Computed values

wurtzite gallium phosphide, (10-10) surface, film thickness 16.6 Å; DFT-PBEsol; ionization potential: 5.19 eV [measured: GaP (F-43m): ionisation energy 6 eV (approximate)]
InGaSSe (P-3m1), sheet, 3 layers; PBE+D3(BJ); ionization potential: 5.72 eV
rhombohedral zinc silicon nitride (No. 160), (11-20) surface, film thickness 7.7 Å; PBE0@PBE; ionization potential: 6.89 eV
α-germanium selenide (No. 62), 2D form, 3 ML; hybrid DFT (HSE06); ionization potential: 4.84 eV [measured: GeSe (orthorhombic layered, Pnma): ionisation energy 5.48 eV (XPS)]
trigonal ordered Cd0.5Zn0.5Te (No. 156), (11-20) surface, film thickness 8.8 Å; DFT (r2SCAN); ionization potential: 5.64 eV
tetragonal KAgTe (No. 129), (100) surface, film thickness 14.2 Å; r2SCAN+D4; ionization potential: 3.65 eV
monoclinic ordered In0.25Al0.75As (No. 8), (010) surface, film thickness 8.2 Å; DFT-PBEsol; ionization potential: 5.31 eV
3C-SiC (F-43m), (110) surface, 15.4 Å film, hydrogen-capped; DFT-PBE; ionization potential: 5.07 eV
AgInI4 (P2/m), sheet, 3 layers; DFT (r2SCAN); ionization potential: 5.80 eV
Sn2PtS3Se3 (Cm), sheet, 2 layers; DFT (r2SCAN) (remark: doubtful); ionization potential: 6.06 eV
PbSbAsO6 (P312), (11-20) surface, 7.7 Å film; DFT-PBEsol; ionization potential: 7.23 eV
molybdenum diselenide, iron dopant on a molybdenum site in a sheet, dopant: Fe, 25%; DFT-PBEsol; ionization potential: 4.59 eV
ScSb3Se2Te4 (Pm), sheet, 2 layers; r2SCAN+rVV10 (remark: doubtful); ionization potential: 5.42 eV
orthorhombic InGa2As3 (No. 44), (100) surface, film thickness 6.1 Å; DFT-PBE; ionization potential: 4.93 eV
vacancy-ordered double perovskite rubidium hexabromostannate, (111) surface, film thickness 18.4 Å; PBE0@PBE; ionization potential: 7.57 eV
tetragonal Al5N3As2 (No. 119), (100) surface, film thickness 7.1 Å; vdW-DF; ionization potential: 3.86 eV